Calculated properties

compound	space group	case	method	remark	result	experimental value
Y3RhIn2Al3	P-62m	(10-10) surface, 18.5 Å film	hybrid DFT (HSE06)	doubtful	density of states within about 0.2 eV of the Fermi energy 0.487 states/eV per atom	-
Cs4RuO4	-	(010) surface slab, approximately 13 Å thick, indexed in the unit cell of the ordered structure	DFT (r2SCAN)	-	IP 3.0 eV	-
CaLaCuTe3	P21/m	-	hybrid DFT (HSE06)	-	shortest interatomic distance 2.683 Å	-
orthorhombic TeO2	Ima2	-	LAK	doubtful: it includes the strain energy of another functional's geometry	E_form -1.2 eV atom⁻¹	TeO2 (P41212): formation enthalpy -322.7 kJ/mol
Sc2ZrZn	-	(110) film, about 9 Å thick (on the ordered crystal's own axes), with Y for the outermost Sc	DFT (r2SCAN)	-	density of states within about 0.2 eV of the Fermi energy 1.040 states/eV per atom	-
orthorhombic InAl6N7	Imm2	Mg-on-Al substitution (MgAl) (site 2 of 3), 16.7% Mg doping	BLYP	-	net spin magnetic moment per cell 0.993 Bohr magnetons; largest local spin magnetic moment μ_spin 0.383 Bohr magnetons	-
(0 1 0) orthorhombic KSr2RuO5 surface	Immm	slab thickness = 9.1 Å	DFT (PBEsol)	not the ground state; doubtful	work function φ 4.1 eV	-
(0 1 0) orthorhombic La3Al3Si surface	Imm2	slab thickness = 4.4 Å	r2SCAN+SOC	doubtful: it includes the strain energy of another functional's geometry	surface energy per unit area 1.1 J m⁻²	-
tetragonal Ca2Ni3GaSi4	P-4m2	-	hybrid DFT (HSE06)	-	density of states within about 0.4 eV of the Fermi energy 0.294 states/eV per atom	-
In5SbTe9	P31m	-	r2SCAN+D3(BJ)	-	density ρ 6.353 g/cm3; mean nearest-neighbour distance 2.903 Å; lattice parameter a 7.354 Å; c lattice constant 10.29 Å; average distance from Sb to its 6 nearest neighbors 3.068 Å; average distance from In to its 6 nearest neighbors 3.011 Å	-
(1 0 0) orthorhombic CaLa2Pd surface	Pnma	slab thickness = 11.1 Å	DFT (r2SCAN)	-	density of states within about 0.2 eV of the Fermi energy 1.187 states/eV per atom	-
trigonal BaScV2O8	P-3m1	neutral Ba interstitial (Ba(i)), periodic cell with 36 atoms	DFT (PBEsol)	-	density of states within about 0.4 eV of the Fermi energy 0.541 states/eV per atom; net spin magnetic moment per cell 0.000 Bohr magnetons; largest local spin magnetic moment μ_spin 0.000 Bohr magnetons	-